Within EAM (force field), AuCoTi4 in No. 123 (remark: doubtful: it relaxed to a cell whose proportions differ from the given one's by over 8%; without LO-TO splitting) is found to have a highest zone-center phonon frequency of 279 cm⁻¹.

Within HSE06, β-SnCsBr3 is found to have a calculated smallest direct gap of 1.138 eV.

CrSrF6 in No. 225 was studied in r2SCAN+SOC, where its density of states within about 0.2 eV of the Fermi level equals 0.965 states/eV per atom, its largest spin moment on one atom equals 1.993 μB and its largest orbital moment on one atom, in size equals 0.134 μB.

Within PET-OMat-S (machine-learned potential), Nb2Ta6Zr in No. 164 is found to have a formation energy of 0.05 eV per atom.

Mg2OS in No. 59 was studied in B1WC, where its calculated smallest direct gap equals 4.343 eV.

InSbTe2 in No. 12 was studied in PBEsol, where its volume equals 36.3 Å³ per atom.

Within SevenNet-0 (machine-learned potential), In3AgAu3Sb2 in No. 20 is found to have a volume of 24.9 Å³ per atom.

Within optPBE-vdW, Pd7Ti in No. 225 (pressure: 3 GPa) is found to have a bulk modulus of 184 GPa.

Within PBEsol, NiLaMg2Ba in No. 123 is found to have a density of 4.526 g/cm³, a mean distance to the nearest neighbour of 2.799 Å, a lattice constant a of 5.265 Å, a lattice constant c of 5.075 Å and a mean distance from the Ni site to its 6 nearest neighbours of 2.601 Å.

Re3Ta5 in No. 123 was studied in PBEsol, where its lowest optical phonon at the zone centre (negative if imaginary) equals 69.45 cm⁻¹.

ZnV8 in No. 139 was studied in r2SCAN, where its lattice constant a equals 8.834 Å, its lattice constant c equals 3.086 Å, its density equals 6.521 g/cm³, its mean distance to the nearest neighbour equals 2.561 Å, its shortest distance from Zn to its first shell of neighbours equals 2.631 Å and its longest distance from Zn to its first shell of neighbours equals 3.086 Å.

Within r2SCAN, Ni5Si in No. 65 (remark: doubtful: it includes the strain energy of another functional's geometry) is found to have a formation energy of -0.27 eV per atom.

InCdNaCl6 in No. 149 was studied in DD-r2SCANH, where its calculated smallest direct gap equals 6.585 eV.

Within RPA@r2SCAN, BiMnO3 in No. 221 is found to have a formation energy of -1.49 eV per atom.

NiPtFe3Cu in No. 25 (pressure: 2.5 GPa) was studied in r2SCAN, where its net magnetic moment equals 1.62 μB per atom.

Experimentally, unstrained Bi2O3 (P-421c) has a volume of 16.91 Å³/atom (diffraction). Within PET-OMAD-S (machine-learned potential), Bi2O3 in No. 114 (biaxially strained by -0.5% in the (001) plane) is found to have a volume of 16.6 Å³ per atom.

BaAg2SnSi in I4mm was studied in r2SCAN, where its density equals 6.847 g/cm³, its mean distance to the nearest neighbour equals 2.823 Å, its lattice constant a equals 4.700 Å, its lattice constant c equals 10.98 Å and its mean distance from the Sn site to its 5 nearest neighbours equals 2.807 Å.

Co2FeB4 in No. 71 was studied in HISS (remark: doubtful), where its volume equals 7.7 Å³ per atom.

TiHfSr3O7 in No. 107 was studied in revTPSS, where its calculated band gap equals 1.97 eV.

Within HSE06@PBE, AlGaN2 in P3m1 (+2.4% uniaxial strain along [0001], other dimensions held) is found to have a calculated band gap of 3.91 eV.

TaHfSeTe3 in No. 6 (biaxially strained by -2% in the (001) plane) was studied in optB88-vdW, where its density of states within about 0.2 eV of the Fermi level equals 0.455 states/eV per atom.

NiCo4RhPt2 in No. 123 was studied in MACE-MPA-0 (machine-learned potential), where its elastic constant C44 equals 133.1 GPa, its Poisson's ratio (Hill average) equals 0.284, its longitudinal speed of sound in a polycrystal equals 5.377 km/s, its transverse speed of sound in a polycrystal equals 2.951 km/s and its elastic Debye temperature equals 418.7 K.

Within rVV10, L12 Pt3Ge in No. 221 is found to have a formation energy of -0.18 eV per atom.

Within PBEsol, In3AgHf4 in No. 139 (biaxially strained by +3% in the (100) plane) is found to have a calculated band gap of 0.00 eV.

In experiments on C2H3N (P21/c), the volume is 11.06 Å³/atom (201 K, diffraction). C2H3N in No. 14 was studied in r2SCAN+D3(BJ)-ATM, where its volume equals 9.8 Å³ per atom.

Al5As4Sb in Imm2 (+3.6% biaxial strain in the (001) plane, other dimensions held) was studied in PBEsol, where its energy relative to the unstrained cell equals 27.18 meV/atom and its mean in-plane stress, positive in tension equals 4.703 GPa.

Within HSE06, Be2KF5 in No. 5 is found to have a lattice constant a of 8.067 Å, a lattice constant b of 4.505 Å, a lattice constant c of 6.073 Å, a density of 2.294 g/cm³, a mean distance to the nearest neighbour of 1.674 Å and a β of the conventional cell of 93.80 °.

Within PET-OMat-S (machine-learned potential), Pd9Ni2Au in P4/mmm (remark: without LO-TO splitting) is found to have a highest zone-center phonon frequency of 216 cm⁻¹.

CrW2V5 in No. 139 (pressure: 12 GPa) was studied in rMS-RPBEl, where its density of states within about 0.2 eV of the Fermi level equals 1.054 states/eV per atom.

Within PBEsol, Sc3Ca2Se6 in No. 12 (remark: without LO-TO splitting) is found to have a highest zone-center phonon frequency of 285 cm⁻¹.

Within MEAM (force field), NiFe5Cr in No. 160 is found to have an elastic constant C44 of 38.13 GPa, a Poisson's ratio (Hill average) of 0.379, a longitudinal speed of sound in a polycrystal of 5.545 km/s, a transverse speed of sound in a polycrystal of 2.451 km/s and an elastic Debye temperature of 362.6 K.

Fe3GeO4 in No. 121 was studied in LDA+U (remark: not the ground state), where its density of states within about 0.2 eV of the Fermi level equals 0.381 states/eV per atom, its spin polarisation near the Fermi level equals -100 % and its largest spin moment on one atom equals 3.847 μB.